Simulation summary

crystal & space group & system & expt. & method & remark & calculated band gap [eV] \\
\hline
TaWIrRh5 & Amm2, orthorhombic & - & - & PBEsol & - & 0.00 \\
P & R-3m & at 6 GPa & P (black phosphorus, Cmce) at ambient pressure: band gap 0.36 eV (powder, microwave conductivity) & DD-r2SCANH & - & 0.89 \\
Zr2FeAu & Pmc21 & - & - & HSE06 & - & 0.00 \\
C6H8B2O4 & P-1, triclinic & - & - & HSE06+D3(BJ) & - & 4.13 \\
C2H4Sb4 & Cc, monoclinic & - & - & optB88-vdW & - & 0.90 \\
Zr3Se & Cmcm & +3% uniaxial strain along [010] & - & GFN1-xTB (tight binding) & - & 0.00 \\
WPt4Cu3 & I4/mmm, tetragonal & - & - & vdW-DF3-opt1 & - & 0.00 \\
In2PAs & P-4m2 & - & - & LAK & - & 0.76 \\
Ca2Co3Cd & R-3m, rhombohedral & spins 120° order & - & r2SCAN & - & 0.00 \\
Ir4P4Se3S & R3, rhombohedral & - & - & HSE06 & - & 2.38 \\
Li3PdGa2Al3 & P-62m, hexagonal & - & - & r2SCAN-L & - & 0.00 \\
Pb3Cu2Zn2P4 & P-3m1, trigonal & - & - & HSE06 & - & 0.00 \\
RbIn2GaI4 & P2/m, monoclinic & - & - & HSE06 & - & 2.13 \\
LaNi2Ga & P63/mmc, hexagonal & - & - & TM & - & 0.00 \\
MoWIr6Ge8 & R3, rhombohedral & at 12 GPa & - & LDA & - & 0.00 \\
Mg4Rh2PtAu & R-3m, rhombohedral & -1% biaxial strain in the (0001) plane & - & MS0 & - & 0.00 \\
SiSe2 & P-3m1, trigonal & +2.25% biaxial strain in the (0001) plane, other dimensions held & unstrained SiSe2 (phase not stated): band gap 2.4 eV & PBEsol+D3(BJ) & - & 0.60 \\
MgScIr4 & F-43m, cubic & +0.5% uniaxial strain along [111] & - & r2SCAN & - & 0.00 \\
HgCl2 & Pnma, orthorhombic & +1.5% biaxial strain in the (100) plane & unstrained HgCl2 (Pnma): optical gap 4.45 eV (300 K, optical absorption edge) & evGW0@r2SCAN & - & 5.87 \\
Sr2ZnPSb & Cmc21 & at 4 GPa & - & SCAN & - & 0.45 \\
Ag2CdSnSe4 & Ama2, orthorhombic & - & - & PBEsol & doubtful: it relaxed to a cell whose proportions differ from the given one's by over 8% & 0.00 \\
In2CdTe2 & P21/m, monoclinic & - & - & N12-SX & - & 0.00 \\
BeAg2SnS4 & I-42m & - & - & r2SCAN & - & 0.80 \\
CaIrPd & Imma, orthorhombic & - & - & HSE06 & - & 0.00 \\
NbInF3 & Pm-3m, cubic & on the lattice of VInF3 & - & LDA & doubtful: a missing or small moment may come from starting with too little spin, or none & 0.00 \\
fluorite-type AuIn2 & - & +1.5% uniaxial strain along [111], other dimensions held & unstrained AuIn2 (Fm-3m): band gap 0 eV (a metal, no gap) & HISS & - & 0.00 \\
SnPt2S3Se3 & P3m1, trigonal & -1.6% biaxial strain in the (0001) plane & - & r2SCAN+D3(BJ)-ATM & - & 0.86 \\
PNO2F6 & C2/m & - & - & HSE06+D3 & - & 5.73 \\
UIrSi & Pnma, orthorhombic & - & - & HSE06 & - & 0.00 \\
RuPt4NiGe4 & Amm2, orthorhombic & - & - & HSE12s & - & 0.00 \\
WInOBr4 & C2/m, monoclinic & - & - & rev-vdW-DF2 & - & 0.00 \\
Pt2NiAgCo8 & P2/m, monoclinic & +2% uniaxial strain along [010], other dimensions held & - & HISS & - & 0.00 \\